{"compound": "ordered HfSe0.25S0.75Te", "system": "ultrathin sheet", "method": "PBE", "average nearest-neighbor distance [angstrom]": 2.675, "vertical distance between the top and bottom atoms [angstrom]": 3.415, "a-axis lattice constant [angstrom]": 7.620, "average nearest-neighbor distance around Se (CN = 3) [angstrom]": 2.682, "average nearest-neighbor distance around S (CN = 3) [angstrom]": 2.542}
{"compound": "zinc-blende CdO(110) surface", "system": "film thickness 3.5 Å", "method": "HSE06", "CBM depth below vacuum [eV]": 4.32}
{"compound": "ScAlO3", "space_group": "R3c, #161", "system": "neutral Sc-site vacancy (V_{Sc}), pure-element reservoirs, 40-atom supercell", "method": "MACE-MPA-0 (machine-learned potential)", "defect formation enthalpy ΔHf [eV]": 12.42}
{"compound": "ordered InTe0.5Se0.5", "space_group": "P63mc, #186", "system": "ultrathin sheet, 1L", "method": "HSE06@PBE", "theoretical direct band gap [eV]": 1.786}
{"compound": "MgCd2ZnS4", "space_group": "Amm2", "method": "PBE", "incompressibility [GPa]": 53}
{"compound": "Y2AlSi2", "space_group": "Immm", "method": "PBE", "a-axis lattice constant [angstrom]": 4.080, "lattice parameter b [angstrom]": 5.732, "length of lattice vector c [angstrom]": 8.737, "volumetric mass density [g cm⁻³]": 4.242, "average nearest-neighbor distance [angstrom]": 2.693, "separation of the closest pair of atoms [angstrom]": 2.416, "observed": "a = 4.05, b = 5.748, c = 8.663 Å (single crystal, single-crystal X-ray diffraction, on the paper's own axes)"}
{"compound": "W2S3Se", "space_group": "P3m1", "system": "neutral W vacancy (site 2 of 4), 36-atom cell", "method": "PBE+D3(BJ)", "net spin magnetisation per cell [Bohr magnetons]": 0.092, "largest atomic spin magnetic moment [Bohr magnetons]": 0.015}
{"compound": "RuCuAg", "space_group": "I4mm, #107", "method": "PBEsol", "ΔEf [eV per atom]": 0.38}
{"compound": "InSb", "system": "thin (110)-oriented layer, ca. 9 Å thick, outermost antimony exchanged for arsenic", "method": "PBEsol", "CBM depth below vacuum [eV]": 4.22}
{"compound": "V2NbB3", "space_group": "P-3m1, #164", "method": "r²SCAN", "ΔEf [eV per atom]": -0.52}
{"compound": "Rb4TiSe4", "space_group": "P-43m, #215", "system": "neutral Ti-site vacancy (V_{Ti}), pure-element reservoirs, 36-atom supercell", "method": "PBEsol", "defect formation enthalpy ΔHf [eV]": 7.17}
{"compound": "Li3ZnSn(11-20) surface", "space_group": "R3m, #160", "system": "film thickness 4.6 Å", "method": "SevenNet-0 (machine-learned potential)", "surface energy σ [J m⁻²]": 0.56}